## ordered Si₀.₅Ge₂.₅N₄ (R-3m, #166)
DFT (PBE) results
electron effective mass: 0.32 electron masses

## Al₃O₆Y (R3, #146), neutral Al monovacancy (V_Al) (site 2 of 3), 40-atom supercell, referenced to the pure elements
revTPSS results
remark: doubtful: it includes the strain energy of another functional's geometry
formation energy: 11.28 eV

## Ag2AlGaSe4 (I-4), neutral Al-on-Ag antisite (site 2 of 2), 40-atom cell
DFT (PBE) results
mean outward shift of the defect site's first shell of neighbours: -0.120 Å
largest shift of a host atom: 0.126 Å

## ordered Cd₀.₂₅Zn₀.₇₅Se (P-43m, #215), Ga substituting for Cd (Ga_Cd), 1 of 4 replaced
DFT (PBEsol) results
lattice constant a: 5.749 Å
mean distance from the doped site to its 4 nearest neighbours: 2.484 Å
change in volume per atom: 0.199 %

## KSbO3 (R-3), (11-20) surface, 5.5 Å film
DFT (PBE) results
surface energy: 0.55 J/m²

## Ga2AlB2P5 (R3m)
r2SCAN meta-GGA results
calculated band gap: 0.95 eV

## Al₂BiO₇Rb₂Sb (P3m1, #156)
DFT (PBE) results
remark: doubtful
hole mass (harmonic mean over directions): 1.855 m_e

## AsGe₅P₅Si, S substituting for P (S_P) (site 2 of 5) in a sheet, dopant: S, 10%
DFT (PBE) results
height between the outermost atoms: 5.061 Å
mean distance from the doped site to its 3 nearest neighbours: 2.346 Å
change in area per atom: 1.048 %

## Ag2CuSn (Pmn21), Ga substituting for Sn, 1 in 8
DFT (PBEsol) results
lattice constant a: 4.589 Å
lattice constant b: 4.971 Å
lattice constant c: 5.808 Å
mean distance from the doped site to its 12 nearest neighbours: 2.804 Å
change in volume per atom: -1.311 %

## CRe₂ (P6₃/mmc, #194)
r2SCAN meta-GGA results
lattice constant a: 2.846 Å
lattice constant c: 9.844 Å
observed: a = 2.842, c = 9.858 Å (powder XRD)

## ordered Ga₀.₇₅Al₀.₂₅As₀.₂₅Sb₀.₇₅ (P3m1, #156), Se substituting for Sb (Se_Sb) (next to 3 Al and 1 Ga), dopant: Se, 16.7%
r²SCAN+D3(BJ) results
density of states within about 0.4 eV of the Fermi level: 0.128 states/eV per atom

## Hf₃N₆OZr₄ (P1, #1), long dopant–dopant distance
DFT (PBEsol) results
density of states within about 0.4 eV of the Fermi level: 0.317 states/eV per atom

## (010)-oriented monoclinic Li₂O₃Zr surface, 9.1 Å slab
DFT (PBE) results
surface energy: 2.18 J/m²

## (010)-oriented ordered Mg₀.₅Zn₀.₅O surface (C2/m, #12), 6.0 Å slab
r2SCAN meta-GGA results
electron affinity: 3.51 eV

## ordered GeS₀.₂₅Se₀.₅Te₀.₂₅ (Pm, #6), neutral Te antisite on the S site (Te_S), 32 atoms per supercell
rev-vdW-DF2 results
mean outward shift of the defect site's first shell of neighbours: 0.251 Å
largest shift of a host atom: 0.313 Å

## bcc Ta
rSCAN results
density of states within about 0.4 eV of the Fermi level: 1.243 states/eV per atom